{"formula": "Pd12Ta", "sg": "Im-3, no. 204", "xc": "PET-OMat-S (machine-learned potential)", "incompressibility [GPa]": 156}
{"formula": "AuAg3Ti3", "sg": "Cmmm, no. 65", "case": "-1.6% (010) biaxial strain", "xc": "PET-OMat-S (machine-learned potential)", "E(ε) − E(0) [meV atom⁻¹]": 4.530, "half-trace of the in-plane stress tensor (compression negative) [GPa]": -2.552}
{"formula": "Ga2In2NSb3", "sg": "P3m1, no. 156", "xc": "DFT-LDA", "calculated electronic band gap [eV]": 0.00}
{"formula": "SbNS2F6", "sg": "C2/m, no. 12", "case": "2 GPa", "xc": "HSE06+D3", "calculated minimum direct band gap [eV]": 3.530}
{"formula": "Pt2Si3", "sg": "P-3m1, no. 164", "case": "lattice fixed to that of Pt2Al3", "xc": "PBEsol+SOC", "density of states N(E) averaged over approximately EF ± 0.2 eV [states/eV per atom]": 0.436}
{"formula": "chalcopyrite cadmium germanium diphosphide", "xc": "r²SCAN", "calculated minimum direct band gap [eV]": 1.236, "experimental value": "band gap 1.8 eV (0 K)"}
{"formula": "Ag7Rh", "sg": "Fm-3m, no. 225", "xc": "MACE-MPA-0 (machine-learned potential)", "Poisson's ratio (Hill)": 0.344, "polycrystalline longitudinal elastic wave velocity vl [km/s]": 3.753, "aggregate shear-wave velocity VS [km/s]": 1.831, "Debye temperature derived from elastic moduli [K]": 236.2}
{"formula": "gurimite (barium orthovanadate)", "xc": "GGA-PBEsol", "threshold energy for strong absorption (10 per micrometer) [eV]": 3.951, "reflectivity R(λ = 589 nm) [%]": 15.08, "refractive index at a wavelength of 589 nm": 2.270, "Im(ñ) at 589 nm": 0.000, "refractive index at a wavelength of 193 nm": 2.489, "Im(ñ) at 193 nm": 1.097}
{"formula": "C18H10Cl2O2S2", "sg": "P-1, no. 2", "case": "+1.5% axial strain along [100] at fixed cross-section", "xc": "r2SCAN+D3(BJ)", "remark": "doubtful", "electron effective mass m* [mₑ]": 5.29}
{"formula": "ordered Zr0.8Ti0.2O", "sg": "C2/m, no. 12", "xc": "r²SCAN", "density of states N(E) averaged over approximately EF ± 0.2 eV [states/eV per atom]": 0.232}
{"formula": "Pb3Ru7", "sg": "C2/m, no. 12", "xc": "HSE", "calculated electronic band gap [eV]": 0.00}
{"formula": "Ga2S2Te", "sg": "R-3m, no. 166", "case": "-1% (0001) biaxial strain", "xc": "r2SCAN+D3(BJ)", "cell parameter a [angstrom]": 3.607, "lattice parameter c [angstrom]": 28.15, "ρ [g cm⁻³]": 5.202, "mean NN distance [angstrom]": 2.472, "shortest center-to-vertex distance in the Ga coordination polyhedron [angstrom]": 2.354, "longest Ga–neighbour distance in the first coordination sphere [angstrom]": 2.354}
{"formula": "C6H7N3O3", "sg": "P21/c", "case": "-0.8% biaxial strain in the (001) plane", "xc": "PET-OMat-S+D3(BJ) (machine-learned potential)", "cell volume per atom [Å³/atom]": 9.2, "experimental value": "unstrained C6H7N3O3 (P21/c): volume 9.12 Å³/atom (100 K, diffraction)"}
{"formula": "ordered W0.5Mo0.5S1.5Se0.5", "case": "two-dimensional crystal, uniaxial strain of -1% in the sheet plane, transverse to the shortest primitive vector", "xc": "GFN1-xTB (tight binding)", "calculated electronic band gap [eV]": 1.78}
{"formula": "Sn2CuNi2", "sg": "P3m1, no. 156", "xc": "PET-OMat-S (machine-learned potential)", "ΔHf [eV per atom]": -0.18}
{"formula": "Sn3Pd2", "sg": "P63/mmc, no. 194", "case": "-3% (10-10) biaxial strain", "xc": "HSE", "calculated electronic band gap [eV]": 0.00}
{"formula": "MnNbSe3", "sg": "P21/m", "case": "on the lattice of MnVSe3", "xc": "PBEsol+DMFT", "calculated electronic band gap [eV]": 0.00}
{"formula": "Ag4Mg5Tl", "sg": "P4/mmm", "case": "+4.5% biaxial strain in the (001) plane", "xc": "DFT-LDA", "density of states N(E) averaged over approximately EF ± 0.2 eV [states/eV per atom]": 0.322}
{"formula": "AlCo2Zr", "sg": "Pm-3m, no. 221", "xc": "MACE-MPA-0 (machine-learned potential)", "Hill shear modulus [GPa]": 51.72, "VRH Young's modulus [GPa]": 139.8, "maximum zone-centre phonon frequency ω_max of the modelled cell [1/cm]": 301.3, "energy relative to the Fm-3m ordering [meV atom⁻¹]": 99.23, "Poisson's ratio (Hill)": 0.351, "polycrystalline longitudinal elastic wave velocity vl [km/s]": 5.665}
{"formula": "FeB-type manganese monoboride", "case": "-1.5% uniaxial strain parallel to [010]", "xc": "PBEsol+DMFT", "maximum long-time d-shell magnetic moment in the paramagnetic phase [μB]": 1.104, "largest instantaneous d-shell magnetic moment [μB]": 2.162, "ratio of the quasiparticle effective mass to the band mass": 2.651}
{"formula": "LiO2", "sg": "Pa-3", "xc": "DFT-LDA", "calculated electronic band gap [eV]": 0.00}
{"formula": "cubic perovskite lanthanum aluminium oxide", "xc": "BLYP", "calculated minimum direct band gap [eV]": 3.766, "experimental value": "LaAlO3 (perovskite, R-3c): band gap 5.6 eV"}
{"formula": "SnMg3Ag2Zr2", "sg": "Fmmm, no. 69", "case": "lattice fixed to that of Zr2Ag2In3Sn", "xc": "r2SCAN+SOC", "density of states N(E) averaged over approximately EF ± 0.2 eV [states/eV per atom]": 0.610}
{"formula": "Sn3TiS8", "sg": "R-3m, no. 166", "xc": "r²SCAN", "cell volume per atom [Å³/atom]": 22.9}
{"formula": "PtNiMg4S8", "sg": "C2/m, no. 12", "case": "-1.6% uniaxial strain parallel to [100]", "xc": "GGA-PBEsol", "calculated electronic band gap [eV]": 0.00}
{"formula": "3R-WS2", "sg": "R3m", "case": "+1.5% uniaxial strain along [1-100]", "xc": "GFN1-xTB (tight binding)", "remark": "doubtful: it relaxed to a cell whose proportions differ from the given one's by over 8%", "calculated electronic band gap [eV]": 1.67, "experimental value": "unstrained WS2 (3R, R3m): optical gap 2.07 eV"}
{"formula": "Ir2SrSi2", "sg": "I4/mmm, no. 139", "case": "-1.5% uniaxial strain parallel to [100]", "xc": "PET-OMAD-S (machine-learned potential)", "E(ε) − E(0) [meV atom⁻¹]": 2.840, "σ (uniaxial, tension positive) [GPa]": -3.369}
{"formula": "Al2Zn2N2SO", "sg": "Pm, no. 6", "xc": "SevenNet-l3i5 (machine-learned potential)", "ΔHf [eV per atom]": -1.09}
{"formula": "AlMg3Pt4", "sg": "I4/mmm, no. 139", "xc": "r²SCAN", "incompressibility [GPa]": 153}
{"formula": "PbVO2", "sg": "R-3m, no. 166", "xc": "r²SCAN", "density of states N(E) averaged over approximately EF ± 0.2 eV [states/eV per atom]": 0.525, "Fermi-surface average of vF [10⁵ m/s]": 2.889, "spin polarization P close to the Fermi level [%]": 86.24}
{"formula": "HfGeSeTe3", "sg": "Cmc21, no. 36", "xc": "r2SCAN+D3(BJ)", "ρ [g cm⁻³]": 6.862, "mean NN distance [angstrom]": 2.642, "cell parameter a [angstrom]": 3.929, "unit-cell edge length b [angstrom]": 16.80, "lattice parameter c [angstrom]": 10.46, "⟨dNN⟩ (Hf site, 8-fold coordination) [angstrom]": 2.901}
{"formula": "Zr5Ta", "sg": "P-62m", "xc": "LAK", "density of states N(E) averaged over approximately EF ± 0.2 eV [states/eV per atom]": 1.133}